First-principles data

crystal  method  volume [A^3/atom]  experimental value
huntite-type B4Fe3GdO12  r2SCANh  10  volume 9.87 Å³/atom (297 K, diffraction)